First-principles data

PBE gives WVSi2 (space group Pmm2) (+3.6% biaxial strain in the (010) plane) a calculated band gap of 0.00 eV.
WC predicts that rhombohedral Ag (space group R-3m) has a density of states within about 0.2 eV of the Fermi level of 0.278 states/eV per atom and a mean Fermi velocity of 12.92 10⁵ m/s.
MACE-MPA-0 (machine-learned potential) predicts that trigonal CdAs2O6 (space group P-31m) has a volume of 11.7 Å³/atom. Experimentally, it has a volume of 10.91 Å³/atom (293 K, diffraction).
PBE+D3(BJ) gives tetragonal Li2FCl (space group P4/mmm) (remark: doubtful) a hole mass (harmonic mean over directions) of 0.947 m_e.
GFN1-xTB (tight binding) gives orthorhombic Al4As3Sb (space group Amm2) (constrained to the Ga4As3Sb lattice) a bulk modulus of 36 GPa.
GLLB-SC gives monoclinic ZnSiO3 (space group C2/m) (uniaxially strained by -2.25% along [010], zero transverse strain) a calculated band gap of 5.22 eV.
PBE predicts that cubic LaH2 has a density of states within about 0.2 eV of the Fermi level of 0.315 states/eV per atom and a mean Fermi velocity of 5.157 10⁵ m/s.
LDA gives tetragonal Mg2CdHg2Te5 (space group I-4m2) (biaxially strained by -1.5% in the (110) plane) a lattice constant a of 4.574 Å, a lattice constant c of 31.30 Å, a density of 6.089 g/cm³, a mean distance to the nearest neighbour of 2.765 Å, a shortest distance from Hg to its first shell of neighbours of 2.787 Å and a longest distance from Hg to its first shell of neighbours of 2.790 Å.
LDA predicts that trigonal GaAlP2 (space group P3m1) (biaxially strained by -2.4% in the (11-20) plane) has a hole mass (harmonic mean over directions) of 0.330 m_e, an energy relative to the unstrained cell of 13.55 meV/atom and a mean in-plane stress, positive in tension of -4.585 GPa.
PBEsol gives Nb2SeS (space group P-6m2) (on the lattice of V2SeS) a density of states within about 0.2 eV of the Fermi level of 0.557 states/eV per atom and a mean Fermi velocity of 5.468 10⁵ m/s.
PBEsol+D3 gives CdZnF4 (space group Cmmm) (at 9 GPa) a volume of 12.3 Å³/atom.
PBEsol predicts that orthorhombic AgCuS (space group Cmcm) ((001)-plane biaxial strain: +3%, cell clamped out of plane) (remark: doubtful: it relaxed to a cell whose proportions differ from the given one's by over 8%) has an energy relative to the unstrained cell of 17.28 meV/atom and a mean in-plane stress, positive in tension of 4.980 GPa.
PBE+D3(BJ) gives trigonal InGa7Se7S (space group P3m1) a volume of 24.9 Å³/atom.
PBEsol gives Ti3VSi8 (space group C222) (-2% biaxial strain in the (001) plane) a longest distance from Ti to its first shell of neighbours of 2.721 Å and a strain normal to the (001) plane of 0.722 %.
TPSS gives monoclinic NiP2 (space group C2/c) (remark: doubtful: it includes the strain energy of another functional's geometry) a formation energy of -0.31 eV/atom. In experiments on it, the formation enthalpy is -129.3 kJ/mol (298 K, relative to white phosphorus).
PBEsol gives fluorite-type CoSi2 ((001)-plane biaxial strain: +1.6%, cell clamped out of plane) (remark: without LO-TO splitting) a highest zone-center phonon frequency of 330 cm-1.
PBE+D3(BJ) predicts that orthorhombic Sn3SiO8 (space group Cmmm) (biaxially strained by +2% in the (100) plane) has a mean electron effective mass of 0.15 m_e.
r2SCAN gives tetragonal KInHf2O6 (space group P4/mmm) (external pressure of 5 GPa) a lattice constant a of 4.025 Å, a lattice constant c of 8.032 Å, a density of 7.744 g/cm³ and a mean distance to the nearest neighbour of 2.159 Å.
r2SCAN predicts that monoclinic Fe3Pt3PdNi5 (space group Pm) (+1% axial strain in the [100] direction) has a calculated band gap of 0.00 eV.
PBE predicts that tetragonal W4NbC5 (space group I4/mmm) has a formation energy of 0.06 eV/atom.
PBE predicts that rhombohedral BiGaO3 (space group R-3c) has a calculated band gap of 2.40 eV.
SevenNet-l3i5 (machine-learned potential) predicts that tetragonal Au (space group I4/mmm) has a volume of 18.5 Å³/atom. Experiment gives Au (Fm-3m) a volume of 16.96 Å³/atom (diffraction).
PBE predicts that cubic K2AuScCl6 (space group Fm-3m) has a calculated smallest direct gap of 2.600 eV.
PBE+D3 gives Sb2Se3 (space group C2/m) a calculated smallest direct gap of 0.169 eV. Measurements on Sb2Se3 (orthorhombic, Pnma) find a smallest direct gap of 1.17 eV (298 K).